Q: What does DFT (PBE) give for the Mn-Co-Pd-Pt compound MnCoPd3Pt3 in #25 (+6.75% shear strain between [010] and [100])?
A: The magnetization M is 0.94 μB per atom.

Task: estimate the DFT (PBEsol) result for the scandium silver selenide ScAgSe2 in #160.
Answer: theoretical minimum vertical band gap 1.361 eV

Task: estimate the r2SCAN meta-GGA result for Sc2InAlO6 in R3 (+1% biaxial strain in the (0001) plane) (remark: doubtful).
Answer: directional harmonic mean hole mass ⟨1/mh*⟩⁻¹ 1.758 m_e

Q: What does PET-MAD-S 1.6 (machine-learned potential) give for cubic hafnium(IV) oxide?
A: The min. optical phonon freq. at Γ (imag. as negative) is 227.2 cm⁻¹.

Q: What does AM05 give for L12 Cu3Au?
A: The bulk modulus is 172 GPa.
In experiments on it, the bulk modulus is 152 GPa.

Task: estimate the DFT (PBE) result for the cobalt nickel germanide CoNi3Ge4 in #6 (-1.2% biaxial strain in the (001) plane).
Answer: average DOS within approximately ±0.2 eV of the Fermi level 0.323 states/eV per atom

Task: estimate the MACE-MPA-0+D3(BJ) (machine-learned potential) result for RbNaLi2Cl6 in Pmm2 (remark: doubtful: it relaxed to a cell whose proportions differ from the given one's by over 8%).
Answer: volume 23.6 Å^3/atom

Task: estimate the MEAM (force field) result for hcp palladium (+6.75% shear strain between [1-100] and [0001]) (remark: without LO-TO splitting).
Answer: highest-frequency Γ mode without LO–TO splitting 201 cm⁻¹